First-principles data

## BaMnP2 [Amm2]
r²SCAN results
cell volume per atom: 23.9 Å^3/atom

## BaSrOI<sub>2</sub> [Ima2]
r2SCAN+rVV10 results
cell volume per atom: 33.4 Å^3/atom

## BiSbBr<sub>2</sub> [C2/m]
vdW-DF-cx results
cell volume per atom: 33.1 Å^3/atom

## Ba2SmNbO6 [Fm-3m]
r²SCAN results
cell volume per atom: 15.7 Å^3/atom

## FeCoSi [P-3m1]
r2SCAN+rVV10 results
cell volume per atom: 10.6 Å^3/atom

## YMn6AlO9 [Cm]
r2SCAN+U results
cell volume per atom: 12.9 Å^3/atom

## Tl<sub>2</sub>SnF<sub>6</sub> [Fm-3m]
r2SCAN+U results
cell volume per atom: 18.2 Å^3/atom

## KFe(CN)<sub>2</sub> [Cm]
r²SCAN results
cell volume per atom: 16.9 Å^3/atom

## barium zinc diphosphate [C2]
r²SCAN results
cell volume per atom: 14.4 Å^3/atom
measured: BaZnP2O7 (P-1): volume = 13.01 Å³/atom (diffraction)

## TiNb<sub>2</sub>C<sub>3</sub> [P-3m1]
r²SCAN results
cell volume per atom: 10.9 Å^3/atom

## chalcopyrite MgSnAs<sub>2</sub>
r2SCAN+rVV10 results
cell volume per atom: 27.4 Å^3/atom

## PdBrF [P3m1]
r²SCAN results
cell volume per atom: 20.9 Å^3/atom

## palladium(II) diphosphate [C2/m]
r²SCAN results
cell volume per atom: 15.0 Å^3/atom

## ZrFe<sub>2</sub>Si<sub>2</sub> [Pbcm]
r²SCAN results
cell volume per atom: 13.5 Å^3/atom

## o-phosphoric anhydride [Fdd2]
GGA-PBE results
cell volume per atom: 13.7 Å^3/atom
measured: volume = 12.45 Å³/atom (diffraction)

## Ba3Ge2O7 [C2]
HSE results
cell volume per atom: 17.0 Å^3/atom